{"compound": "Mn4OsGe", "space_group": "Cmmm", "method": "MACE-MPA-0 (machine-learned potential)", "formation energy [eV/atom]": -0.02}
{"compound": "Fe2Pt3Pd7", "space_group": "C2/m, No. 12", "system": "+1.8% shear strain between [010] and [100]", "method": "EAM (force field)", "energy relative to the unstrained cell [meV/atom]": 1.078, "shear stress [GPa]": 1.360}
{"compound": "BaIn2O4", "space_group": "P2_1/m, No. 11", "method": "r2SCAN", "lattice constant a [Å]": 6.389, "lattice constant b [Å]": 4.358, "lattice constant c [Å]": 8.094, "density [g/cm³]": 6.474, "mean distance to the nearest neighbour [Å]": 2.244, "β of the conventional cell [°]": 101.2}
{"compound": "MgZn3Cd6S2Te8", "space_group": "P1, No. 1", "method": "PBEsol", "formation energy [eV/atom]": -0.47}
{"compound": "Hf2MnRh", "space_group": "P4/mmm", "method": "LDA", "lowest optical phonon at the zone centre (negative if imaginary) [cm⁻¹]": 86.34}
{"compound": "Ti4Mn3Pd", "space_group": "P4/mmm", "system": "-1.6% uniaxial strain along [110]", "method": "SevenNet-l3i5 (machine-learned potential)", "energy relative to the unstrained cell [meV/atom]": 1.717, "uniaxial stress, positive in tension [GPa]": -2.489}
{"compound": "In2Ga7", "space_group": "P-31m, No. 162", "method": "PBEsol", "formation energy [eV/atom]": 0.04}
{"compound": "Ag2Mo2O7", "space_group": "P-1", "method": "PBEsol", "computed smallest direct gap [eV]": 1.290, "measured": "smallest direct gap 2.71 eV (diffuse reflectance)"}
{"compound": "Hf2Co3Ni4", "space_group": "C2/m", "system": "-0.8% biaxial strain in the (010) plane", "method": "PBEsol", "net magnetic moment [μB/atom]": 0.29}
{"compound": "Zn4Pb3Se3Te4", "space_group": "R3m, No. 160", "system": "on the lattice of Zn4Hg3Se3Te4", "method": "r2SCAN", "computed smallest direct gap [eV]": 1.031}
{"compound": "SnSi2O6", "space_group": "C222, No. 21", "system": "+2.4% biaxial strain in the (001) plane", "method": "rev-vdW-DF2", "remark": "doubtful", "hole mass (harmonic mean over directions) [m_e]": 2.985}
{"compound": "Li8SnPbO8", "space_group": "Amm2, No. 38", "method": "r2SCAN", "hole mass (harmonic mean over directions) [m_e]": 1.611}
{"compound": "SrZn2Ga2", "space_group": "P4/nmm", "method": "r2SCAN", "volume [Å³/atom]": 20.2}
{"compound": "Sn2Pb2GeSTe4", "space_group": "Imm2", "system": "+0.5% biaxial strain in the (001) plane", "method": "LDA", "computed band gap [eV]": 0.57}
{"compound": "ScCl3", "space_group": "P6_3/m, No. 176", "method": "SevenNet-l3i5 (machine-learned potential)", "remark": "doubtful: it relaxed to a cell whose proportions differ from the given one's by over 8%", "volume [Å³/atom]": 35.5, "measured": "ScCl3 (R-3): volume 26.11 Å³/atom (293 K, diffraction)"}
{"compound": "gamma-Ge3N4", "space_group": "Fd-3m, No. 227", "system": "-0.8% biaxial strain in the (110) plane", "method": "HSE06", "density [g/cm³]": 6.714, "mean distance to the nearest neighbour [Å]": 1.903, "shortest distance from N to its first shell of neighbours [Å]": 1.872, "longest distance from N to its first shell of neighbours [Å]": 1.979, "strain normal to the (110) plane [%]": 0.373, "measured": "unstrained Ge3N4 (γ, spinel, Fd-3m): density 6.57 g/cm³"}
{"compound": "B20-type MnGe", "system": "+1.5% uniaxial strain along [001]", "method": "HSE12s", "computed band gap [eV]": 0.00, "measured": "unstrained MnGe (P213): band gap 0 eV (a metal, no gap)"}
{"compound": "Nb11W", "space_group": "Cmmm, No. 65", "method": "PET-OMat-S (machine-learned potential)", "shear modulus (Hill average) [GPa]": 14.08, "Young's modulus (Hill average) [GPa]": 41.15, "Poisson's ratio (Hill average)": 0.461, "longitudinal speed of sound in a polycrystal [km/s]": 4.610, "transverse speed of sound in a polycrystal [km/s]": 1.235, "elastic Debye temperature [K]": 159.9}
{"compound": "L12 ScGa3", "space_group": "Pm-3m", "method": "r2SCAN", "formation energy [eV/atom]": -0.52}
{"compound": "Co3Ni3Cu", "space_group": "Cm", "method": "EAM (force field)", "volume [Å³/atom]": 11.1}
{"compound": "InTe2", "space_group": "P6_3/mmc, No. 194", "method": "PET-OMAD-S (machine-learned potential)", "remark": "doubtful: it includes the strain energy of another functional's geometry", "formation energy [eV/atom]": -0.06}
{"compound": "Cd4SnSe2Te3", "space_group": "R3m, No. 160", "method": "PBEsol", "formation energy [eV/atom]": -0.35}
{"compound": "Nb3Ru4In", "space_group": "R-3m, No. 166", "method": "HSE12s", "bulk modulus [GPa]": 253}
{"compound": "Al8As3Sb5", "space_group": "R3m, No. 160", "system": "R3m order with 38% unlike pairs", "method": "MACE-MPA-0 (machine-learned potential)", "formation energy [eV/atom]": -0.25}